WC predicts that RuCu3Al6 [P3m1] has a density of states within about 0.2 eV of the Fermi level of 0.203 states/eV per atom.

MS2 predicts that CdNiOS [P4/nmm, No. 129] has a reflectance at 589 nm of 35.17 %, a refractive index at 589 nm of 2.489, an extinction coefficient at 589 nm of 1.785, a refractive index at 193 nm of 1.906 and an extinction coefficient at 193 nm of 1.195.

r²SCAN+rVV10 predicts that As4Se7Sn [P-3m1, No. 164] (+2.4% [11-20] uniaxial strain) has a mean transverse strain of -0.783 %.

DFT-PBEsol predicts that Cd2InO6Sb [R3, No. 146] (+0.75% [0001] uniaxial strain) has a volume of 12.6 Å³ per atom.

PET-OMAD-S (machine-learned potential) gives Sr4Ag6AlGa [Fmm2] a volume of 25.5 Å³ per atom.

HISS gives CoHf2In [P4/mmm, No. 123] (FM) a magnetic moment of 0.32 μB per atom.

DFT-PBEsol gives NpPt2 [Fd-3m, No. 227] an elastic constant C12 of 149.9 GPa, an elastic constant C44 of 99.44 GPa, a Poisson's ratio (Hill average) of 0.306, a longitudinal speed of sound in a polycrystal of 4.078 km/s, a transverse speed of sound in a polycrystal of 2.154 km/s and an elastic Debye temperature of 272.9 K.

DFT-PBEsol gives CuGe4Se3Te2 [I4mm] (at 1 GPa) a density of states within about 0.2 eV of the Fermi level of 0.386 states/eV per atom.

DFT-r2SCAN predicts that FGeKO3Sr [P-6m2, No. 187] has a lattice constant a of 5.797 Å, a lattice constant c of 4.607 Å, a density of 3.299 g/cm³ and a mean distance to the nearest neighbour of 2.030 Å.

SCAN gives K4F3Br [Pmmm] (remark: doubtful: it includes the strain energy of another functional's geometry) a formation energy of -2.60 eV per atom.

optPBE-vdW gives Cu5Pt [C2/m, No. 12] a density of states within about 0.2 eV of the Fermi level of 0.327 states/eV per atom.

optPBE-vdW predicts that C28H18N2O2 [P21/c, No. 14] has a volume of 9.6 Å³ per atom. Experiment gives C28H18N2O2 (P21/c) a volume of 9.75 Å³/atom (296 K, diffraction).

vdW-DF2 predicts that F (fluorine) [R-3m, No. 166] (at p = 8 GPa) has a volume of 10.7 Å³ per atom.

vdW-DF-cx predicts that CaInRh [Pnma, No. 62] has a density of states within about 0.4 eV of the Fermi level of 0.503 states/eV per atom.

MACE-MPA-0 (machine-learned potential) gives Bi4Hf5 [I4/m, No. 87] (-1.6% (001) biaxial strain) a volume of 25.7 Å³ per atom.

OFR2 predicts that HgPd6Pt [P4/mmm, No. 123] has a calculated band gap of 0.00 eV.